Calculated properties

## WMg3N3 (No. 63)
OFR2 results
electronic density of states near the Fermi level (within about 0.4 eV): 0.081 states/eV per atom

## SnCd3SSe3 (R3m), at 1 GPa
r²SCAN results
softest optical mode frequency at q = 0 (negative if unstable): 49.98 1/cm

## Al4Ga3Sb7 (No. 160)
r²SCAN results
average volume per atom: 29 A^3/atom

## HfSi3CGe3 (No. 160)
PET-OMat-S (machine-learned potential) results
formation energy per atom: 0.0 eV per atom

## Pt2BaP4 (No. 71)
GGA-PBEsol results
B0: 117 GPa

## GaAgFr2F6 (No. 225), +1.5% biaxial strain in the (111) plane
r²SCAN results
softest optical mode frequency at q = 0 (negative if unstable): 58.86 1/cm

## HfAg2I6 (No. 148)
r²SCAN+D3(BJ) results
harmonic average of the effective mass of holes over crystal directions: 0.816 m_e

## Al6NiCo3Ti2 (No. 107)
r²SCAN results
electronic density of states near the Fermi level (within about 0.4 eV): 0.578 states/eV per atom
highest Gamma-point phonon wavenumber of the calculated cell: 389.9 1/cm
energy of mixing ΔE_mix (reference states: TiNi2Al3 and TiCo2Al3, both in space group P4/mmm): 8.985 meV/atom

## Cd2BeTe3 (No. 156), +2.4% biaxial strain in the (0001) plane
evGW0@r²SCAN results
theoretical electronic band gap: 2.2 eV

## Zr6Cr3CuIr2 (Cmmm)
HSE results
net magnetization: 0.5 Bohr magnetons per atom

## Y2CN2O2 (No. 194), +0.75% uniaxial strain along [0001]
r²SCAN results
static dielectric constant ε0: 11

## strontium orthostannate (No. 64)
r²SCAN results
unit cell dimension a: 5.717 Å
lattice parameter b: 12.53 Å
unit-cell parameter c: 5.808 Å
volumetric mass density: 5.713 g/cm3
mean nearest-neighbour distance: 2.155 Å

## Zn5Fe (No. 155)
r²SCAN+rVV10 results
remark: not the ground state
theoretical electronic band gap: 0.0 eV

## In2GeTe (I-42d), +1.6% biaxial strain in the (001) plane
SG4 results
energy relative to the unstrained structure: 2.476 meV/atom
mean in-plane normal stress in the tension-positive convention: 0.791 GPa

## ZnTiF6 (Fm-3m)
GGA-PBEsol results
Hill-averaged Poisson ratio: 0.332
polycrystalline longitudinal elastic wave velocity vl: 6.548 km/s
speed of sound (shear waves, polycrystal): 3.285 km/s
θD from elastic constants: 448.8 K

## SnZn2SiAs3P (No. 1)
r²SCAN results
formation energy per atom: -0.3 eV per atom

## PdSrO3 (No. 12)
r²SCAN results
softest optical mode frequency at q = 0 (negative if unstable): 73.92 1/cm
relative permittivity εr (electronic contribution, averaged over directions): 5.471
static refractive index n(0) averaged over directions: 2.339

## Cd2STe (No. 122)
Stillinger-Weber (force field) results
remark: without LO-TO splitting
highest Γ-point phonon frequency: 358 1/cm

## CdCuAgSc (No. 216)
GGA-PBEsol results
formation energy per atom: -0.2 eV per atom

## ZrLaAs (No. 129)
PET-MAD-S 1.6 (machine-learned potential) results
formation energy per atom: -1.2 eV per atom

## VTa2HfC3 (No. 160)
HSE results
average volume per atom: 12 A^3/atom

## fluorite-type magnesium fluoride
LDA results
E − E_rutile: 118.8 meV/atom

## hcp gallium (No. 194)
BEEF-vdW results
electronic density of states near the Fermi level (within about 0.2 eV): 0.404 states/eV per atom
avg. Fermi velocity vF: 14.46 10⁵ m/s
free-carrier plasma energy averaged over all directions: 11.14 eV
unscreened plasma energy in the basal plane: 10.89 eV
c-axis Drude plasma frequency: 11.63 eV
bulk resistivity × MFP, directional mean: 6.061 10⁻¹⁶ Ω m²

## Cu3Rh (No. 25)
optB88-vdW results
average volume per atom: 13 A^3/atom

## Ga3InN4 (No. 115)
MN15-L results
theoretical electronic band gap: 1.2 eV
experiment: Ga3InN4 (alloy, P63mc): band gap = 2.55 eV (film, 105 nm, 295 K, optical transmission)

## MgRuGe2O6 (C2/m)
GGA-PBEsol results
B0: 105 GPa

## TaTiSb (No. 139)
vdW-DF3-opt1 results
electronic density of states near the Fermi level (within about 0.2 eV): 0.636 states/eV per atom

## K2ThSnSe2S2 (P2/m)
r²SCAN+D3(BJ)-ATM results
electron effective mass m*: 0.82 m_e

## MoRbTeO6 (No. 149), -1% uniaxial strain along [0001]
r²SCAN results
average volume per atom: 17 A^3/atom

## CuCdSb2 (No. 38), on the lattice of AuCuSb2
HISS+SOC results
electronic density of states near the Fermi level (within about 0.2 eV): 0.251 states/eV per atom
avg. Fermi velocity vF: 12.51 10⁵ m/s

## MgCdZn5Se7 (R3m)
r²SCAN results
average volume per atom: 24 A^3/atom

## RhIr3 (Cmmm)
HSE results
average volume per atom: 14 A^3/atom